Within r2SCAN+D3(BJ), Ge2Sn3S6Se4 (P3m1, no. 156) is found to have a volume of 22.9 A^3/atom.

InAl4AsPSb3 (P1, no. 1) (P1-ordered, unlike-pair fraction 80%) was studied in PBEsol, where its volume equals 26.8 A^3/atom.

rhombohedral BaBiO3 (R-3, no. 148) was studied in HSE06, where its volume equals 16.4 A^3/atom. Measurements on it find a volume of 16.58 Å³/atom (diffraction).

LiO2Br (Cmcm, no. 63) was studied in r2SCAN+D3(BJ), where its volume equals 14.5 A^3/atom.

TaNi2Al2Ge (I4/mmm, no. 139) was studied in r2SCAN, where its volume equals 13.3 A^3/atom.

Co3Pd5 (P4/mmm, no. 123) (biaxial ε∥ = -1.5%, (001) plane) was studied in MEAM (force field), where its volume equals 13.2 A^3/atom.

Within r2SCAN, HgZn2Te3 (Cm, no. 8) (Imm2-ordered) is found to have a volume of 30.7 A^3/atom.

Within MACE-MPA-0 (machine-learned potential), Lu4BiSbS4 (P4/mmm, no. 123) (remark: doubtful: it relaxed to a cell whose proportions differ from the given one's by over 8%) is found to have a volume of 26.1 A^3/atom.

Within LDA, PbNiPt2O6 (Cmmm, no. 65) is found to have a volume of 11.6 A^3/atom.

Within SevenNet-l3i5 (machine-learned potential), TiNi7 (P-6m2, no. 187) is found to have a volume of 11.2 A^3/atom.

Within MACE-MPA-0 (machine-learned potential), NiCu2Sn4 (R-3m, no. 166) (biaxial ε∥ = -4.5%, (0001) plane) is found to have a volume of 19.6 A^3/atom.

Within r2SCAN-L, InTe2 (C2/m, no. 12) (remark: doubtful: it relaxed to a cell whose proportions differ from the given one's by over 8%) is found to have a volume of 34.0 A^3/atom.